{"compound": "NbPt3", "space_group": "P21/m", "method": "vdW-DF2", "cell volume per atom [Å3/atom]": 17.4, "experiment": "volume = 15.35 Å³/atom (diffraction)"}
{"compound": "Ti3SiC2", "space_group": "P63/mmc, no. 194", "method": "DFT (LDA)", "cell volume per atom [Å3/atom]": 11.5, "experiment": "volume = 12.06 Å³/atom (diffraction)"}
{"compound": "Pb3O4 (lead oxide)", "space_group": "P42/mbc, no. 135", "method": "LAK", "cell volume per atom [Å3/atom]": 19.6, "experiment": "volume = 18.20 Å³/atom (293 K, diffraction)"}
{"compound": "demicheleite-(Br) (BiSBr)", "method": "DFT-PBEsol", "cell volume per atom [Å3/atom]": 26.8, "experiment": "volume = 26.00 Å³/atom (diffraction)"}
{"compound": "CeSi (cerium silicide)", "space_group": "Pnma, no. 62", "method": "RPBE", "cell volume per atom [Å3/atom]": 24.0, "experiment": "volume = 24.42 Å³/atom (diffraction)"}
{"compound": "L12 PdCu3", "space_group": "Pm-3m, no. 221", "method": "optB86b-vdW", "cell volume per atom [Å3/atom]": 12.6, "experiment": "volume = 12.56 Å³/atom (diffraction)"}
{"compound": "AlB2-type YB2", "method": "revTPSS", "cell volume per atom [Å3/atom]": 11.9, "experiment": "volume = 11.98 Å³/atom (diffraction)"}
{"compound": "zinc-blende BAs", "method": "DFT-PBEsol", "cell volume per atom [Å3/atom]": 13.5, "experiment": "volume = 13.63 Å³/atom (diffraction)"}
{"compound": "cubic SrCl2", "method": "PBEsol, at 300 K with vibrations, on the crystal relaxed again in that", "cell volume per atom [Å3/atom]": 28.1, "experiment": "volume = 28.30 Å³/atom (diffraction)"}
{"compound": "Lu-Sn compound Lu5Sn3", "space_group": "P63/mcm, no. 193", "method": "r2SCAN+D4", "cell volume per atom [Å3/atom]": 25.9}
{"compound": "ThCr2Si2-type BaPd2As2", "space_group": "I4/mmm", "method": "BEEF-vdW", "cell volume per atom [Å3/atom]": 22.1}
{"compound": "La-Pt compound LaPt", "space_group": "Cmcm, no. 63", "method": "DFT-r2SCAN", "cell volume per atom [Å3/atom]": 25.4}
{"compound": "lakargiite (CaZrO3)", "method": "PBEsol, at 300 K with vibrations, on the crystal relaxed again in that", "cell volume per atom [Å3/atom]": 12.9, "experiment": "volume = 12.87 Å³/atom (diffraction)"}
{"compound": "TlCuSe2", "space_group": "I-42d", "method": "optB88-vdW", "cell volume per atom [Å3/atom]": 26.6, "experiment": "volume = 24.81 Å³/atom (diffraction)"}
{"compound": "SrCd2Sb2", "space_group": "P-3m1", "method": "DFT-HSE06", "cell volume per atom [Å3/atom]": 30.6, "experiment": "volume = 30.04 Å³/atom (diffraction)"}
{"compound": "pyrite-type OsS2", "space_group": "Pa-3", "method": "PET-OMat (a learned potential that was trained on PBE), at its own relaxed structure and not DFT's", "cell volume per atom [Å3/atom]": 15.2, "experiment": "volume = 14.79 Å³/atom (diffraction)"}